First-principles data

BaCaF2Br2 (P4mm) was studied in hybrid DFT (HSE06), where its calculated smallest direct gap equals 5.793 eV.

SrAl4S7 (C2/c, #15) (-2% [010] uniaxial strain) was studied in DFT (PBEsol), where its volume equals 23.6 Å³/atom.

Within SevenNet-l3i5 (machine-learned potential), Ir4Ga3Ge (P4/mmm, #123) is found to have a volume of 14.5 Å³/atom.

Ti2CCl2 MXene was studied in HSE06+D3(BJ) (remark: without LO-TO splitting), where its top optical phonon equals 648 cm-1.

GaAl5N3P3 (P3m1) was studied in DFT (LDA) (remark: doubtful: it includes the strain energy of another functional's geometry), where its energy of formation equals -0.90 eV/atom.

Within vdW-DF2, Al2NP (P3m1, #156) is found to have a volume of 16.3 Å³/atom.

Within DFT (PBEsol), ferrous sulfide (P63/mmc, #194) is found to have a density of 6.244 g/cm³, a mean distance to the nearest neighbour of 2.272 Å, a lattice constant a of 3.283 Å, a lattice constant c of 5.008 Å and a mean distance from the Fe site to its 6 nearest neighbours of 2.272 Å. Experimentally, FeS (hexagonal) has a density of 4.84 g/cm³.

BaHfRuAs2 (I-4m2, #119) was studied in DFT (r2SCAN), where its volume equals 23.2 Å³/atom.

Within PET-OMat-S (machine-learned potential), chalcopyrite ZGP (I-42d, #122) is found to have a volume of 20.5 Å³/atom. In the lab, it shows a volume of 20.05 Å³/atom (diffraction).

Within LAK, RbAuSe (Cmcm, #63) is found to have an energy of formation of -0.96 eV/atom.

Ba2ZnGe (Fm-3m) was studied in DFT (r2SCAN), where its energy of formation equals -0.43 eV/atom.

Within hybrid DFT (HSE06), TiCu2Sn (I4/mmm, #139) is found to have a calculated band gap of 0.00 eV.

Within DFT (r2SCAN), MgCdGe2As4 (I-4) is found to have a lowest optical phonon at the zone centre (negative if imaginary) of 59.10 cm⁻¹.

SrCaYAgSe4 (P2/m, #10) (under biaxial strain of -0.8% in the (001) plane) was studied in DFT (PBEsol), where its volume equals 25.1 Å³/atom.

Within DFT (PBEsol), Sr3CaO4 (Pm-3m) (-0.5% uniaxial strain along [001]) is found to have a volume of 16.1 Å³/atom.

Within DFT (LDA), rock-salt TiC (Fm-3m) is found to have a volume of 9.6 Å³/atom. When TiC (Fm-3m) is measured, the volume is 10.13 Å³/atom (diffraction).